| crystal | space group | case | method | remark | result | experiment |
|---|---|---|---|---|---|---|
| Nb6MoSn | #200 | - | optB88-vdW | doubtful | near-Fermi-level density of states (DOS, window half-width ≈ 0.2 eV) 0.699 states/eV per atom | - |
| SrCa2As2 | #164 | - | r²SCAN+D3(BJ)-ATM | - | average electron effective mass 0.71 m_0 | - |
| LaSnSbSe6 | #149 | - | DFT-HSE06 | - | ΔEf -0.65 eV/atom | - |
| Si2CGe | #115 | at 5 GPa | PET-MAD-S 1.6 (machine-learned potential) | - | average volume per atom 14.4 Å3/atom | - |
| Pd2B | #194 | - | AM05 | - | average volume per atom 12.0 Å3/atom | Pd2B (Pnnm): volume 12.47 Å³/atom (diffraction) |
| MgS | P42/mnm | - | DSH | - | calculated band gap 5.60 eV | - |
| AlBAs2 | #160 | at 15 GPa | DFT-HSE06 | - | calculated band gap 0.68 eV | - |
| Cr3Si-type Mo3Si | - | - | HISS | - | calculated band gap 0.00 eV | band gap 0 eV (a metal, no gap) |
| MgHg2ZnSe4 | #160 | on the lattice of MgHg2ZnS4 | DFT-HSE06 | without LO-TO splitting | highest Γ-point phonon frequency 355 cm⁻¹ | - |
| ordered Sc0.75Al0.25N | #139 | +0.5% biaxial strain in the (001) plane | vdW-DF-cx | - | E_strain 0.642 meV/atom; avg. in-plane stress (+ = tension) 2.170 GPa | - |
| GaAsO4 | C2221 | - | vdW-DF2 | - | average volume per atom 15.7 Å3/atom | GaAsO4 (P3121): volume 13.61 Å³/atom (173 K, diffraction) |
| Y2PdAuAl4 | #38 | - | AM05 | doubtful: it includes the strain energy of another functional's geometry | ΔEf -0.75 eV/atom | - |
| Zr3Ti3Ge2As | #189 | - | r²SCAN+D3(BJ) | - | near-Fermi-level density of states (DOS, window half-width ≈ 0.2 eV) 0.347 states/eV per atom | - |
| HfIr2B2 | #139 | - | MACE-MPA-0 (machine-learned potential) | - | bulk elastic modulus 264 GPa | - |
| CdHg3S2Te2 | #38 | - | TASK | - | harmonic mean of the directional hole effective masses 0.097 m_0 | - |
| Sc2CoRu2Ir | #12 | - | MACE-MPA-0 (machine-learned potential) | - | polycrystalline transverse sound velocity 2.518 km/s; elastic-constant Debye temperature TD 335.4 K | - |
| GaAlBiSb | #9 | +1.5% shear strain between [001] and [010] | HISS | - | calculated direct gap Eg,dir 0.862 eV; E_strain 0.772 meV/atom; shear stress component 0.550 GPa | - |
| VRh | #65 | +4.5% biaxial strain in the (100) plane | DFT-r2SCAN | - | cell length a 5.522 angstrom; cell length b 6.993 angstrom; lattice parameter c 2.913 angstrom; mass per unit volume 9.083 g cm⁻³; mean distance to the closest neighbouring atom 2.491 angstrom; minimum distance from V to its nearest neighbors 2.323 angstrom | - |
| CdSe | #87 | - | CAM-B3LYP | - | calculated direct gap Eg,dir 3.992 eV | CdSe (hexagonal, P63mc): band gap 1.75 eV |
| InGaTe3 | P21/m | - | HSE06+D3(BJ) | - | min. optical phonon freq. at Γ (imag. as negative) 23.99 cm⁻¹ | - |
| Ta2W3Mo4 | #164 | - | DFT-HSE06 | doubtful | near-Fermi-level density of states (DOS, window half-width ≈ 0.2 eV) 0.275 states/eV per atom | - |
| BaCa2MgO | #123 | - | DFT-r2SCAN | without LO-TO splitting | highest Γ-point phonon frequency 239 cm⁻¹ | - |
| Fr4CuBr3 | #65 | - | DFT-HSE06 | - | calculated band gap 2.50 eV | - |
| Co2NiCu3Sn6 | #148 | at 4 GPa | DFT-r2SCAN | - | average volume per atom 17.0 Å3/atom | - |